CrPt$_{2}$Al$_{4}$ (space group C2/m, No. 12), aluminum-site germanium (11-fold site), 1/24 substitution by PBEsol -> lattice parameter a 7.347 Å, b 4.242 Å, unit-cell edge length c 7.224 Å, average distance from the impurity site to the 11 nearest atoms 2.789 Å, change in cell volume per atom 0.068 %
D019 Ni$_{3}$Al by HSE06 -> electronic density of states near the Fermi level (within about 0.2 eV) 0.360 states/eV per atom, spin polarization around the Fermi energy -21.02 %, highest spin moment of any atom 0.547 μB [expt.: Ni3Al (cubic Cu3Au type (L1_2), Pm-3m): ordered moment 0.075 μB (for Ni, magnetisation)]
ordered Hg$_{0.5}$Zn$_{0.5}$Se (space group Pna2$_{1}$, No. 33), (100) surface plane, 10.7-Å-thick slab by HSE06 -> theoretical electronic band gap 1.67 eV
Sn$_{2}$Si$_{5}$ (space group C2/m, No. 12) by PBEsol (remark: doubtful: the gap is so narrow that the bands may be crossed or inverted) -> theoretical electronic band gap 0.02 eV
ThCr2Si2-type BaRu$_{2}$As$_{2}$, arsenic-site zinc, doped with 25% zinc by PBEsol -> electronic density of states near the Fermi level (within about 0.4 eV) 0.540 states/eV per atom
scheelite-type NdAsO$_{4}$ by r2SCAN+SOC -> theoretical electronic band gap 2.00 eV
tolovkite (IrSbS) by rMGGAC -> theoretical width of the largest electronic gap close to E$_{F}$ 2.012 eV, theoretical gap between the highest occupied and lowest unoccupied levels 2.012 eV
Sc2PdAu (space group P4/mmm), (110) surface, 4.7 Å film by HSE06 -> electronic density of states near the Fermi level (within about 0.2 eV) 0.656 states/eV per atom
Ti$_{2}$VMoC$_{4}$ (space group R3m, No. 160), (11$\bar{2}$0) surface plane, 4.5-Å-thick slab by HSE12s -> theoretical electronic band gap 0.00 eV
CsK2Br3 (space group Immm) by PBEsol -> formation enthalpy -1.85 eV per atom
Ag$_{5}$PO$_{4}$Te (space group P4/nmm, No. 129), phosphorus-site silicon, 1/4 substitution by HSE06 -> theoretical width of the largest electronic gap close to E$_{F}$ 1.328 eV, theoretical gap between the highest occupied and lowest unoccupied levels 0.000 eV
NiAl$_{3}$ (space group Pmmm, No. 47), aluminum-site germanium (next to 10 Al and 2 Ni), 1/24 substitution by LAK -> electronic density of states near the Fermi level (within about 0.4 eV) 0.365 states/eV per atom
NaAcTe2, (11-20) film, about 9 Å thick ({110} on the underlying cubic axes), with Sb for the outermost Ac by HSE06 -> CBM depth below vacuum 3.78 eV
K2GeSe3 (space group P-1), P substituting for Se (site 1 of 3), 1 in 18 by PBEsol0 -> theoretical width of the largest electronic gap close to E$_{F}$ 2.003 eV, theoretical gap between the highest occupied and lowest unoccupied levels 2.003 eV, net spin magnetization integrated over the cell 1 μB, highest spin moment of any atom 0.419 μB
V$_{3}$N$_{2}$ (space group R$\bar{3}$c, No. 167), (0001) surface plane, 9.4-Å-thick slab by LDA (remark: doubtful: it includes the strain energy of another functional's geometry) -> surface energy σ 3.19 J m-2
MgYNi$_{2}$Ga$_{2}$ (space group P$\bar{3}$m1, No. 164) by PBEsol -> lowest zone-centre optic mode frequency (negative when imaginary) 85.68 cm^-1